DFT results

CoFe₂VO₆ (R3, No. 146)
functional: r2SCAN meta-GGA
V/N: 9.9 Å³ per atom

Li₄NpZrN₄ (P3̄m1, No. 164)
functional: r2SCAN meta-GGA
V/N: 10.9 Å³ per atom

LaZn13 (Fm-3c)
functional: r2SCAN meta-GGA
V/N: 15.6 Å³ per atom

NaLuSi₂O₄(OH)₄ (P1, No. 1)
functional: r2SCAN+rVV10
V/N: 9.1 Å³ per atom

Ni₂Ru₃Be₄P (R3̄m, No. 166)
functional: r2SCAN meta-GGA
V/N: 10.3 Å³ per atom

K₃Sb₂(NO₃)₂F₇ (C2/m, No. 12)
functional: r2SCAN meta-GGA
V/N: 15.0 Å³ per atom
experiment: volume = 15.31 Å³/atom (diffraction)

BaSn₄ (I4̄m2, No. 119)
functional: r2SCAN meta-GGA
V/N: 36.6 Å³ per atom

CuSi₂N₃ (Cmc2₁, No. 36)
functional: r2SCANh
V/N: 9.9 Å³ per atom

MgCl₂ (magnesium chloride) (Pnma, No. 62)
functional: DFT (PBE)
V/N: 23.4 Å³ per atom
experiment: MgCl2 (P-3m1): volume = 22.68 Å³/atom (diffraction)

(PF₃)(NH₃) (Cm, No. 8)
functional: r2SCAN+D4
V/N: 12.8 Å³ per atom

K₂Fe₆O₁₁ (P1, No. 1)
functional: r2SCAN+U
V/N: 14.3 Å³ per atom

AlNb3O6 (R-3c), no spin
functional: r2SCAN meta-GGA
V/N: 10.9 Å³ per atom